First-principles data

| crystal | space group | system | functional | remark | result | experimental value |
|---|---|---|---|---|---|---|
| Ga₃NAs₂ | P3m1 | - | GGA-PBE | - | mean density of states in a window of roughly ±0.2 eV centred on EF 0.103 states/eV per atom; polycrystalline shear modulus in the Voigt-Reuss-Hill approximation 34.41 GPa; Hill Young's modulus EH 89.20 GPa; single-crystal elastic constant C11 111.4 GPa; single-crystal elastic constant C12 59.02 GPa; single-crystal elastic constant C13 39.04 GPa | - |
| B2 CoFe | Pm-3m | at 12 GPa | DFT-LDA | - | magnetic moment 2.11 μB/atom | CoFe (Pm-3m): net moment = 2.42 μB/atom (at room temperature, by vibrating sample magnetometry, on an annealed powder) |
| AgNa₃S₂ | Ibam | +1% biaxial strain parallel to (001) | GGA-PBEsol | - | longest S–neighbour distance in the first coordination sphere 2.364 angstrom; out-of-plane strain normal to (001) -1.006 % | - |
| Al2PSb | R3m | - | DFT-LDA | doubtful: it includes the strain energy of another functional's geometry | relative energy E_rel (reference: P-4m2 ordering) 14.50 meV atom⁻¹ | - |
| TiGeSi₂O₈ | P3m1 | - | HSE06 hybrid DFT | - | theoretical band gap 6.17 eV | - |
| wurtzite AlN | - | +3% strain applied along the [11-20] axis | GGA-PBEsol | - | V/N 10.6 Å^3/atom | unstrained AlN (P63mc): volume = 10.43 Å³/atom (diffraction) |
| ordered Cd₀.₇₅Zn₀.₂₅S | P-43m | +0.5% biaxial strain parallel to (001) | GGA-PBEsol | - | wavenumber of the lowest-lying optical phonon at the Brillouin zone centre (negative if imaginary) 53.55 cm^-1 | - |
| CoPdCaSb₂ | I-4m2 | lattice fixed to that of CaPdCoAs₂ | GGA-PBE | - | average nearest-neighbour interatomic distance 2.614 angstrom; avg. NN distance at the Sb site (5 neighbors) 2.491 angstrom | - |
| Ni₃CoGe₂Si₂ | Pm | - | GGA-PBEsol | - | lattice parameter along the a axis 5.292 angstrom; lattice parameter b 3.271 angstrom; lattice constant c 5.727 angstrom; theoretical density 7.310 g/cm^3; average nearest-neighbour interatomic distance 2.292 angstrom; β angle of the conventional unit cell 90.04 degrees | - |
| Zn₃Cd₃S₅Te | P3m1 | - | Stillinger-Weber (force field) | - | V/N 23.7 Å^3/atom | - |
| Fe3Ni | Pm-3m | on the lattice of Fe3Pt | GGA-PBEsol | - | mean density of states in a window of roughly ±0.2 eV centred on EF 1.278 states/eV per atom; spin polarization near EF -74.47 %; max. atomic spin moment ms 2.762 μ_B | - |
| AlCu₂ScO₄ | C2/m | +0.5% biaxial strain parallel to (001) | SevenNet-l3i5 (machine-learned potential) | - | strain energy Es 0.514 meV atom⁻¹; ⟨σ∥⟩ (tension positive) 1.418 GPa | - |
| Nb₅Se₄ | I4/m | - | GGA-PBEsol | - | mean density of states in a window of roughly ±0.2 eV centred on EF 0.541 states/eV per atom | - |
| TaRhBa₃O₇ | I4mm | - | MACE-MPA-0 (machine-learned potential) | - | compression modulus 109 GPa | - |
| Pb3SiO | Pm-3m | - | GGA-PBE | - | compression modulus 53 GPa | - |
| ordered In₀.₅Al₀.₅SnO₃ | R3 | +0.5% biaxial strain parallel to (0001) | GGA-PBEsol | - | hole conductivity effective mass (directional harmonic mean) 2.226 mₑ; strain energy Es 0.428 meV atom⁻¹; ⟨σ∥⟩ (tension positive) 1.339 GPa | - |
| cubic TiSrO₃ | Pm-3m | +0.5% biaxial strain parallel to (001) | PET-OMAD-S (machine-learned potential) | - | strain energy Es 0.665 meV atom⁻¹; ⟨σ∥⟩ (tension positive) 1.790 GPa | - |
| ScInAlN3 | Imm2 | - | HSE06 hybrid DFT | - | theoretical direct gap Eg,dir 3.356 eV | - |
| In₂NiIr₅C₂ | P4/mbm | - | GGA-PBE | - | V/N 13.6 Å^3/atom | - |
| Ga₃PAs₂ | Imm2 | sheared by +1.12% between the [010] and [100] axes | GFN1-xTB (tight binding) | - | strain energy Es 0.197 meV atom⁻¹; stress in shear 0.247 GPa | - |
| Ga₂Ni₂N | P4/mmm | lattice fixed to that of Ni₂Fe₂N | GGA-PBEsol | - | mean density of states in a window of roughly ±0.2 eV centred on EF 0.304 states/eV per atom; max. atomic spin moment ms 0.000 μ_B | - |
| Sn₃ZrSe₈ | P-3m1 | +1.5% biaxial strain parallel to (0001) | rVV10 | - | lattice parameter along the a axis 3.959 angstrom; lattice constant c 24.06 angstrom; theoretical density 5.487 g/cm^3; average nearest-neighbour interatomic distance 2.782 angstrom; smallest first-neighbour distance of selenium 2.754 angstrom; longest Se–neighbour distance in the first coordination sphere 2.792 angstrom | - |
| calcite-type GaBO₃ | - | - | DFT-LDA | - | theoretical direct gap Eg,dir 4.092 eV | - |
| rock-salt AgCl | Fm-3m | started as rocksalt | GW (G₀W₀@LDA) | - | theoretical band gap 2.37 eV | band gap = 3.25 eV (rock salt, indirect) |